Lattice constant c: theory against experiment

### K2TeO3 (P-3)
| source | value | notes |
|---|---|---|
| experiment | 7.069 Å | diffraction |
| r2SCAN | 7.032 Å | calculated |
| PBEsol | 6.976 Å | calculated |

### UIrGa5 (P4/mmm)
| source | value | notes |
|---|---|---|
| experiment | 6.745 Å | - |
| PBEsol | 6.649 Å | calculated |
| r2SCAN | 6.676 Å | calculated |

### TiCu (P4/mmm)
| source | value | notes |
|---|---|---|
| experiment | 2.856 Å | δ, L1_0 |
| PBE | 3.117 Å | calculated |
| LDA | 3.849 Å | calculated |

### Er2FeGa8 (P4/mmm)
| source | value | notes |
|---|---|---|
| experiment | 11.05 Å | Ho2CoGa8 type |
| PBE | 11.12 Å | calculated |

### Cr2(SO4)3 (R-3)
| source | value | notes |
|---|---|---|
| experiment | 21.943 Å | hexagonal |
| experiment | 21.944 Å | diffraction |
| PBE0 | 22.05 Å | calculated |
| HSE06 | 22.05 Å | calculated |
| vdW-DF-cx | 22.03 Å | calculated |
| r2SCAN | 22.07 Å | calculated |
| HSEsol | 21.89 Å | calculated |

### Ta3NiS6 (P6322)
| source | value | notes |
|---|---|---|
| experiment | 11.942 Å | ordered 2s-NbS2 superstructure, X-ray powder diffraction |
| r2SCAN | 12.01 Å | calculated |
| PBEsol | 11.68 Å | calculated |

### MoPt3 (P4/mmm)
| source | value | notes |
|---|---|---|
| experiment | 3.936 Å | - |
| PBEsol | 7.95 Å | calculated |
| r2SCAN | 8.014 Å | calculated |

### URhGa5 (P4/mmm)
| source | value | notes |
|---|---|---|
| experiment | 6.8 Å | HoGa5Co type |
| r2SCAN | 6.72 Å | calculated |
| PBEsol | 6.684 Å | calculated |

### tetragonal perovskite SrTaNO2
| source | value | notes |
|---|---|---|
| experiment | 8.078 Å | powder, X-ray diffraction |
| PBEsol | 8.201 Å | calculated |

### NaNbN2 (R-3m)
| source | value | notes |
|---|---|---|
| experiment | 16.942 Å | single crystal, single-crystal diffraction |
| r2SCAN | 16.85 Å | calculated |
| PBEsol | 16.89 Å | calculated |

### Tl2MnSnTe4 (I-42m)
| source | value | notes |
|---|---|---|
| experiment | 7.108 Å | - |
| r2SCAN | 7.129 Å | calculated |
| HSE06 | 7.159 Å | calculated |

### ScAg2 (I4/mmm)
| source | value | notes |
|---|---|---|
| experiment | 8.992 Å | MoSi2 type |
| HSE06 | 8.929 Å | calculated |
| LDA | 8.675 Å | calculated |
| r2SCAN | 8.924 Å | calculated |
| PBE0 | 8.978 Å | calculated |
| PBEsol | 8.805 Å | calculated |